[PBE] (110)-oriented CuInAl surface (F-43m), film 8.6 angstroms in thickness: surface energy σ = 0.85 J m⁻²
[LDA] ScAl2N3 (P-3m1), neutral N vacancy (next to 1 Al and 4 Sc), simulation box of 36 atoms (remark: doubtful): calculated largest Eg near the Fermi energy = 0.909 eV
[LDA] (110)-oriented CrS2 surface (I-42d), film 5.4 angstroms in thickness: work function = 5.72 eV
[PBE] (10-10)-oriented ε-TaN surface (P-62m), film 16.5 angstroms in thickness: work function = 3.90 eV; vs experiment: TaN (phase not stated): work function = 4.3 eV (film, approximate, gate metal)
[r2SCAN] HfVPt5NiSi8 (Pm): mean bond length at the Hf site for 10-fold coordination = 2.738 Å, mean bond length at the V site for 10-fold coordination = 2.623 Å
[PET-MAD-S 1.6 (machine-learned potential)] Li3TlTe3 (Pm-3m): B0 = 27 GPa
[LDA] CoAl2O4 (Fd-3m), neutral Co vacancy, 28-atom cell: average outward displacement of the defect's nearest neighbors = 0.057 Å, max. displacement of host atoms = 0.075 Å
[PBE] HfZr3O8 (P1) (remark: doubtful): formation energy from the elements = -3.46 eV atom⁻¹
[r2SCAN] ordered W0.8Mo0.2 (R-3m): volume = 15.8 A^3/atom
[PBE+D3(BJ)] ordered HfS0.5Se1.5 (C2/m), isolated sheet, 1L nanosheet: calculated lowest direct band-gap energy E_dir = 0.625 eV; vs experiment: bulk HfS0.5Se1.5 (alloy, P-3m1): band gap = 1.35 eV (300 K, optical absorption edge)
[PBE] (10-10)-oriented Sn3SSe2 surface (P-3m1), film 14.4 angstroms in thickness (remark: doubtful: it includes the strain energy of another functional's geometry): surface energy σ = 0.20 J m⁻²
[r²SCANh+D4] In3Ga9TeSe2S9 (P31m): calculated band gap Eg = 2.02 eV
[rev-vdW-DF2] ordered W0.5Mo0.5S1.5Se0.5 (R3m), Sb replacing Se, at a (0001) biaxial strain of -1.5% (ordered structure's axes), site fraction 1/4: substitution energy E_sub = 2.18 eV
[PBE] ordered In0.25Al0.75P (I-42m), neutral antisite In on the Al sublattice (site 2 of 2), relative to the pure elements, supercell of 32 atoms (remark: doubtful: it includes the strain energy of another functional's geometry): formation energy = 1.14 eV
[SevenNet-0 (machine-learned potential)] (111)-oriented Al surface (Fm-3m), film 11.6 angstroms in thickness: surface energy σ = 0.59 J m⁻²; vs experiment: Al (fcc, Fm-3m): mean surface energy = 1.169 J/m² (polycrystal, ultrasonic measurement)
[PBE] (11-20)-oriented InAl2AsSb2 surface (P3m1), film 8.7 angstroms in thickness: E_vac − E_VBM = 4.86 eV
[PBEsol] OsRuAl4 (C2/m): B0 = 191 GPa
[PBE+D3] monoclinic InSe (C2/m): hole effective mass (harmonic mean over directions) = 0.286 m0; vs experiment: InSe (gamma-rhombohedral, R3m): hole mass = 0.17 m_e (along c, quoted measured value from earlier work)
[PBE] SnGe (F-43m), (110) surface, 4.4 Å film, hydrogen-capped: slab thickness between the outermost non-H nuclei = 2.129 Å, minimum interatomic distance excluding H atoms = 2.640 Å
[r2SCAN] (010)-oriented In2GaAs2Sb surface (Cm), film 8.6 angstroms in thickness: EA = 3.78 eV
[PBEsol] delta-WN, neutral interstitial B atom, simulation box of 36 atoms: average DOS within approximately ±0.4 eV of the Fermi level = 0.423 states/eV per atom
[PBE] Zr, thin (10-10)-oriented layer, ≈11 Å thick, Zr → Nb substitution at the outermost Zr sites: average DOS within approximately ±0.2 eV of the Fermi level = 1.616 states/eV per atom
[PBE] zinc-blende Si0.5Ge0.5 (F-43m): lattice parameter a = 5.597 Å, ρ_calc = 3.814 g cm⁻³, average distance from each atom to its closest neighbor = 2.424 Å, mean bond length at the Ge site for 4-fold coordination = 2.424 Å
[PBEsol] (0001)-oriented hcp Ge surface, film 7.5 angstroms in thickness (remark: doubtful): average DOS within approximately ±0.2 eV of the Fermi level = 0.651 states/eV per atom